Computed values

calcite-type ZnCO3
functional: PET-OMAD-S (machine-learned potential)
mean lattice thermal conductivity at 300 K: 4.743 W/(m K)
lattice thermal conductivity across the c axis at 300 K: 4.551 W/(m K)
lattice thermal conductivity along the c axis at 300 K: 5.127 W/(m K)
mean lattice thermal conductivity at 300 K with a single isotope of each element: 4.811 W/(m K)
observed: thermal conductivity = 3.31 W/(m K) (polycrystal, 99% dense, 308 K, measured on a machined disk), thermal conductivity = 3.43 W/(m K) (polycrystal, 97% dense, 308 K, steady state)

LiAu (#194)
functional: RPBE
volume: 19.1 Å³/atom

MgO (Fm-3m)
functional: HSE06@PBE
computed band gap: 6.52 eV
observed: band gap = 7.7 eV (rock salt)

C15 Mo2Zr (#227), under biaxial strain of -1.2% in the (001) plane
functional: DFT (PBEsol)
phonon-limited resistivity at 300 K: 12.7 μΩ cm

CsCl-type PdCa
functional: DFT (PBEsol)
electron-phonon coupling constant λ: 0.134
electrons' mean free path at 300 K: 22.06 nm

BN (F-43m)
functional: DFT (PBEsol)
lattice constant a: 3.608 Å
density: 3.510 g/cm³
mean distance to the nearest neighbour: 1.562 Å
shortest distance from B to its first shell of neighbours: 1.562 Å
longest distance from B to its first shell of neighbours: 1.562 Å
observed: a = 3.6 Å (cubic), density = 3.487 g/cm³ (c-BN, 298 K)

B4AsN3 (P-43m)
functional: DFT (PBEsol)
highest zone-centre vibration of the computed cell: 1138 cm⁻¹
energy of mixing from BN and BAs in the F-43m structure: 671.8 meV/atom

GaAs, under biaxial strain of +1.5% in the (111) plane
functional: DFT (PBEsol)
lowest optical phonon at the zone centre (negative if imaginary): 257.8 cm⁻¹
mean lattice thermal conductivity at 300 K: 32.88 W/(m K)
lattice thermal conductivity across the c axis at 300 K: 32.27 W/(m K)
lattice thermal conductivity along the c axis at 300 K: 34.08 W/(m K)
mean lattice thermal conductivity at 300 K with a single isotope of each element: 33.52 W/(m K)
observed: unstrained GaAs (F-43m): thermal conductivity = 46 W/(m K) (typical value), thermal conductivity = 0.46 W/(cm K) (high resistivity); unstrained GaAs (zincblende, F-43m): thermal conductivity = 0.45 W/(cm K)

hexagonal PbPt
functional: PET-OMAD-S (machine-learned potential)
elastic constant C44: 33.10 GPa
Poisson's ratio (Hill average): 0.396
longitudinal speed of sound in a polycrystal: 2.891 km/s
transverse speed of sound in a polycrystal: 1.201 km/s
elastic Debye temperature: 144.4 K

AlGaP2 (#115), under biaxial strain of -1% in the (001) plane
functional: DFT (r2SCAN)
mean electron effective mass: 0.46 m_e

Cu5Ca (#191)
functional: DFT (r2SCAN)
density of states within about 0.2 eV of the Fermi level: 0.405 states/eV per atom
Drude plasma energy (mean over directions): 6.590 eV
Drude plasma energy (in the basal plane): 5.577 eV
Drude plasma energy (along c): 8.250 eV
resistivity times mean free path, ρλ (mean over directions): 9.498 10⁻¹⁶ Ω m²
resistivity times mean free path, ρλ (in the basal plane): 12.29 10⁻¹⁶ Ω m²

rock-salt SrTe (#225), under biaxial strain of +3.6% in the (111) plane
functional: PET-OMat-S (machine-learned potential)
energy relative to the unstrained cell: 15.94 meV/atom
mean in-plane stress, positive in tension: 1.801 GPa

rock-salt LaTe (Fm-3m), at 1.5 GPa
functional: DFT (r2SCAN)
remark: doubtful
electron-phonon coupling constant λ: 0.482

InB3N4 (P-43m)
functional: rev-vdW-DF2
volume: 8.2 Å³/atom

HgNa2O2 (#139)
functional: DFT (PBE)
formation energy: -1.07 eV/atom

rock-salt HfC, shear strain of +3% between the [001] and [110] directions
functional: DFT (LDA)
density of states within about 0.2 eV of the Fermi level: 0.144 states/eV per atom
Drude plasma energy (mean over directions): 3.563 eV
resistivity times mean free path, ρλ (mean over directions): 27.51 10⁻¹⁶ Ω m²
energy relative to the unstrained cell: 6.019 meV/atom
shear stress: 5.345 GPa